PdNb2S6, neutral S monovacancy (site 2 of 3) in a sheet, 27-atom cell, μi = μi(pure element) by PET-OMAD-S (machine-learned potential) → formation energy E_f 2.06 eV
AlN (F-43m), (110) surface, 4.6 Å film by HSE06@PBE → valence band maximum below the vacuum level 6.09 eV [expt.: AlN (P63mc): ionisation energy = 9.5 eV (air-exposed epitaxial film, unchanged after sputter and anneal, synchrotron ARUPS)]
rhombohedral Al4C3 (R-3m), neutral C vacancy (6-fold site), under +1.5% of biaxial strain in the (0001) plane, 49-atom cell by GGA-PBEsol → net spin magnetic moment per cell 2 μB, largest local magnetic moment (spin contribution) 0.043 μB
(11-20)-oriented rhombohedral GaAl4As3Sb2 surface (R3m, no. 160), film thickness 8.3 Å by r²SCAN → electron affinity 4.09 eV
monoclinic HfSnSe2Te2 (Pm, no. 6) by PBE+D3(BJ) → unit-cell edge length a 6.452 Å, lattice parameter b 3.793 Å, lattice parameter c 6.963 Å, calculated density 6.923 g/cm3, mean nearest-neighbour (NN) spacing 2.744 Å, β (conventional cell) 90.59 °
(1 0 0)-oriented orthorhombic NiGe surface (Pnma, no. 62), film thickness 10.6 Å by GGA-PBEsol → surface energy γ 2.04 J/m^2
PtNiSi2 (P4mm), (110) surface, 6.9 Å film by r²SCAN → surface energy γ 0.83 J/m^2
(1 1 0)-oriented tetragonal TaTiC2 surface (P4/mmm, no. 123), film thickness 8.8 Å by GGA-PBE → electronic DOS in a window of about ±0.2 eV centered on the Fermi energy 0.228 states/eV per atom
orthorhombic Sn3Si3Ge10 (Imm2, no. 44) by GGA-PBE → calculated density 4.772 g/cm3, mean nearest-neighbour (NN) spacing 2.475 Å, unit-cell edge length a 8.308 Å, lattice parameter b 8.312 Å, lattice parameter c 11.76 Å, average distance from Sn to its 4 nearest neighbors 2.633 Å
(1 1 0)-oriented zinc-blende FeN surface, film thickness 9.0 Å by revPBE (remark: doubtful) → calculated energy gap 0.00 eV
Ta2Mo2CN3 (P3m1) by r²SCAN (remark: doubtful: it includes the strain energy of another functional's geometry) → ΔEf -0.63 eV per atom
B19 TiPd (Pmma) by GGA-PBE → ΔEf -0.54 eV per atom
(1 1 0)-oriented tetragonal TiRuNiAl surface (P4mm, no. 99), film thickness 10.7 Å by LDA → work function 4.75 eV
monoclinic WMoTe4 (Cm, no. 8) by LDA (remark: doubtful: it includes the strain energy of another functional's geometry) → ΔEf -0.17 eV per atom
(0 1 0)-oriented monoclinic Ge3SSeTe surface (Cm, no. 8), film thickness 8.0 Å by r²SCAN → electron affinity 4.23 eV
Hf4TeS7, sheet by r²SCAN → valence band maximum below the vacuum level 6.12 eV
orthorhombic Ge3Si5 (Cmm2, no. 35), Ga incorporated on the Si sublattice (site 2 of 3), x_Ga = 5% by GFN1-xTB (tight binding) → calculated highest occupied to lowest unoccupied eigenvalue gap 0.000 eV
(1 1 0)-oriented orthorhombic LaTaN2O surface (Fmmm, no. 69), film thickness 5.6 Å by WC → electron affinity 1.88 eV
CoFe, (110) film, about 12 Å thick, with Mn for the outermost Fe by r²SCAN → work function 4.66 eV
(11-20)-oriented hexagonal HCdOCl surface (P63mc, no. 186), film thickness 7.3 Å by r²SCAN+rVV10 → valence band maximum below the vacuum level 7.45 eV
(0 1 0)-oriented monoclinic CSi7 surface (Cm, no. 8), film thickness 3.6 Å by GGA-PBEsol → electron affinity 4.42 eV
ZrO2 (P42/nmc), N substituting for O, 1 in 16 by RPBE → net spin magnetic moment per cell 1 μB, largest local magnetic moment (spin contribution) 0.538 μB
3R-WS2 (R3m, no. 160), sheet, layer count 2 by LDA (remark: doubtful) → valence band maximum below the vacuum level 5.33 eV [expt.: WS2 (R3m): ionisation energy = 5.74 eV (film, 1 layer)]
Rb2PdC2 (P-3m1) by HSE06@PBE → calculated energy gap 2.47 eV [expt.: optical gap = 2.77 eV (at the absorption edge's inflection point, at an unstated temperature, by diffuse reflectance, on a powder)]